Computed values

vacancy-ordered double perovskite cesium hexabromotellurate(IV) by an optimally tuned hybrid with spin-orbit coupling -> calculated energy gap 3.27 eV; vs experiment: optical gap = 1.9 eV (powder, absorption edge)
hexagonal Sc$_{3}$CoRuGa$_{4}$ (space group P$\bar{6}$, No. 174) by r2SCAN -> calculated energy gap 0.00 eV
orthorhombic Cs$_{2}$CuPaS$_{4}$ (space group Fddd, No. 70) by HSE06 -> calculated energy gap 2.30 eV
trigonal calcium magnesium nitride (CaMg$_{2}$N$_{2}$) (space group P$\bar{3}$m1, No. 164) by HSE06 -> calculated energy gap 3.30 eV; vs experiment: band gap = 3.2 eV (trigonal P-3m1, powder, 300 K, diffuse reflectance)
B1 beryllium monoxide by HSE06 -> calculated energy gap 10.30 eV; vs experiment: BeO (P63mc): band gap = 10.5 eV
NaLaO2 (space group Pnma) by HSE06 -> calculated energy gap 5.34 eV
rock-salt NaCl (space group Fm-3m) by r2SCAN0 -> calculated energy gap 7.76 eV; vs experiment: band gap = 8.77 eV (direct)
monoclinic BaAl$_{2}$TiO$_{6}$ (space group C2/m, No. 12) by HSE06 -> calculated energy gap 4.89 eV
monoclinic Rb$_{2}$AgTaSe$_{4}$ (space group C2, No. 5) by r2SCAN -> calculated energy gap 2.25 eV
monoclinic K$_{2}$Ag$_{4}$Se$_{3}$ (space group C2/m, No. 12), start: r²SCAN by GW (G₀W₀@r2SCAN) -> calculated energy gap 0.75 eV
tetragonal VFeCoBe (space group P4/nmm, No. 129) by r2SCAN -> calculated energy gap 0.00 eV
cadmium metagermanate ilmenite (space group R$\bar{3}$, No. 148) by r2SCAN -> calculated energy gap 2.31 eV